Experimentally, bulk B6Sr (cubic hexaboride, Pm-3m) has a band gap of 1.15 eV (single crystal, ARPES). At the TPSS level, cubic B6Sr(110) (space group Pm-3m) (14.8 Å film) shows a calculated energy gap of 0.00 eV.
According to HSE06, Ba2SrAg (space group Pnma) has a calculated energy gap of 0.00 eV.
At the r2SCAN level, orthorhombic CdCl3FRb2(100) (space group Immm) (11.1 Å film) shows a calculated energy gap of 3.95 eV.
According to LDA, monoclinic Ag3Au2Zn6 (space group C2/m) has a calculated energy gap of 0.00 eV.
At the HSEsol level, orthorhombic CaClCs2I3 (space group Immm) shows a calculated energy gap of 4.95 eV.
At the HSE06@PBE level, Ta3NbN4O4 (space group Cm) shows a calculated energy gap of 3.38 eV.
At the HISS level, monoclinic Co2Ge4La3(010) (space group C2/m) (8.3 Å film) shows a calculated energy gap of 0.00 eV.
According to HSE06, tetragonal BaGa3Ni(100) (space group I4mm) (8.8 Å film) has a calculated energy gap of 0.00 eV.
At the r2SCAN level, hexagonal InMgZn(11-20) (space group P-6m2) (6.9 Å film) shows a calculated energy gap of 0.00 eV.
According to PBEsol, the (110) surface of Sr3CaS4 (space group P4/mmm) (8.8 Å film) has a calculated energy gap of 2.39 eV.
At the HSEsol level, the (010) surface of V3Se4 (space group C2/m) (8.3 Å film) (remark: not the ground state) shows a calculated energy gap of 0.00 eV.
When Mg0.5Zn0.5O (alloy) is measured, the band gap is 4.5 eV (film, metastable solid solution). At the HSE06 level, orthorhombic MgO2Zn(100) (space group Pna2_1) (5.7 Å film) shows a calculated energy gap of 3.85 eV.
According to HISS, orthorhombic Hf4PdRh (space group Cmmm) has a calculated energy gap of 0.00 eV.
At the r2SCAN level, tetragonal FePt2Ta(100) (space group I4/mmm) (3.8 Å film) shows a calculated energy gap of 0.00 eV.
According to mBEEF, a (110) film of Sr3Zn2Sn4 (about 9 Å thick (on the ordered crystal's own axes), with Pb for the outermost Sn) has a calculated energy gap of 0.00 eV.
According to HSE06, monoclinic GaI2(100) (space group C2) (12.4 Å film) has a calculated energy gap of 3.43 eV.
At the HSE06 level, monoclinic CuKMgSe2 (space group P2/c) shows a calculated energy gap of 3.27 eV.
According to HSEsol, monoclinic PPd8Si2 (space group C2/m) has a calculated energy gap of 0.00 eV.
At the HSE06 level, orthorhombic CoGeHf(001) (space group Pnma) (3.6 Å film) shows a calculated energy gap of 0.00 eV.
At the HSE06 level, rhombohedral NZnZr2(11-20) (space group R-3m) (4.9 Å film) shows a calculated energy gap of 0.00 eV.
According to HSE06, the (010) surface of SrScCuTe3 (space group P21/m) (8.4 Å film) has a calculated energy gap of 2.06 eV.
At the WC level, triclinic CdHg2O6Se (space group P-1) shows a calculated energy gap of 1.05 eV.
According to r2SCAN, the (001) surface of LaZr8 (space group I4/mmm) (6.8 Å film) has a calculated energy gap of 0.00 eV.
At the HSE06 level, monoclinic AgO8Pd4(110) (space group C2/m) (10.4 Å film) shows a calculated energy gap of 0.00 eV.
At the HSE06 level, hexagonal AuInNi2(10-10) (space group P6mm) (10.2 Å film) shows a calculated energy gap of 0.00 eV.
According to HSE12s, BaPdGe3 (space group I4mm) has a calculated energy gap of 0.00 eV.
Experiment gives AsRhS (phase not stated) a band gap of 1.2 eV. At the PBEsol level, orthorhombic AsRhS (space group Pmn2_1) (remark: doubtful: the gap is so narrow that the bands may be crossed or inverted) shows a calculated energy gap of 0.10 eV.
According to HSE06, tetragonal Nb2Ru5Ti3(110) (space group P4/mmm) (6.5 Å film) has a calculated energy gap of 0.00 eV.
At the HSE06 level, tetragonal CuMg2Sc3(110) (space group P4/mmm) (6.9 Å film) shows a calculated energy gap of 0.00 eV.
According to r2SCAN0, monoclinic CaPb2SrTe4 (space group P2/m) has a calculated energy gap of 2.93 eV.
As measured, TaSe2 (phase not stated) has a band gap of 0 eV (a metal, no gap). According to HSEsol+SOC, TaSe2 (space group Cmce) has a calculated energy gap of 0.00 eV.
At the r2SCAN+SOC level, orthorhombic Al6Cu2RuW(010) (space group Amm2) (4.3 Å film) shows a calculated energy gap of 0.00 eV.